First-principles data

Q: What does DFT (PBEsol) give for monoclinic CF4 in #15 (at 8 GPa)?
A: The computed smallest valence-to-conduction band gap at the same k-point is 10.31 eV.

Q: What does DFT-LDA give for Sc2Ru3Co in R-3m (+2% uniaxial strain along [0001], other dimensions held)?
A: The D(E) averaged from about 0.2 eV below to about 0.2 eV above E_F is 0.951 states/eV per atom, the max. atomic spin moment m_s is 0.000 μB, the energy relative to the unstrained structure is 5.846 meV per atom and the uniaxial stress (+ tensile, − compressive) is 6.143 GPa.

Q: What does r2SCAN+D3(BJ) give for triclinic TeI in #2?
A: The a is 4.205 Å, the b lattice parameter is 8.120 Å, the cell parameter along the c axis is 9.727 Å, the ρ is 5.397 g/cm³ and the mean nearest-neighbour distance is 2.899 Å.
In the lab, TeI (β, C2/m) shows a density of 5.56 g/cm³ (single crystal, X-ray density, X-ray diffraction).

Task: estimate the PET-OMAD-S (machine-learned potential) result for orthorhombic LaPdSi2 in #63.
Answer: average volume per atom 19.1 Å3/atom

Q: What does HSE06 hybrid DFT give for tetragonal Ta6Mo in #139?
A: The D(E) averaged from about 0.2 eV below to about 0.2 eV above E_F is 0.918 states/eV per atom.

Task: estimate the r2SCAN meta-GGA result for hexagonal Sr2In in #189.
Answer: formation enthalpy -0.40 eV atom⁻¹

Task: estimate the r2SCAN meta-GGA result for tetragonal Mg4ZrAg5 in #123 (+1% biaxial strain in the (110) plane).
Answer: D(E) averaged from about 0.2 eV below to about 0.2 eV above E_F 0.461 states/eV per atom, energy relative to the unstrained structure 1.607 meV per atom and mean in-plane normal stress in the tension-positive convention 1.389 GPa

Task: estimate the DFT (PBEsol) result for layered perovskite Sr2RuO4 in #139 (at 5 GPa).
Answer: average volume per atom 12.9 Å3/atom
Experimentally, Sr2RuO4 (I4/mmm) at ambient pressure has a volume of 13.55 Å³/atom (100 K, diffraction).

Q: What does DFT (PBEsol) give for Sc4As2SbSe in P2/m (+1.2% biaxial strain in the (001) plane)?
A: The average volume per atom is 21.2 Å3/atom.

Q: What does mBEEF give for trigonal BaSrRh2O6 in #156?
A: The computed energy gap is 0.00 eV.

Q: What does PET-OMAD-S (machine-learned potential) give for orthorhombic NbWC2 in #25 (+2% uniaxial strain along [100])?
A: The energy relative to the unstrained structure is 7.804 meV per atom and the uniaxial stress (+ tensile, − compressive) is 11.56 GPa.

Task: estimate the r2SCAN meta-GGA result for tetragonal Ir4Rh4Zn4Al3Ge in #111.
Answer: average volume per atom 13.4 Å3/atom